With r²SCAN+U, we obtain for A-site-ordered perovskite CeCu₃Fe₄O₁₂ a volume of 10.1 Å³/atom.

When Hg3TeO6 (Ia-3) is measured, the volume is 14.97 Å³/atom (diffraction). Calculations on Hg₃TeO₆ (space group Ia3̄) with DFT-r2SCAN yield a volume of 15.7 Å³/atom.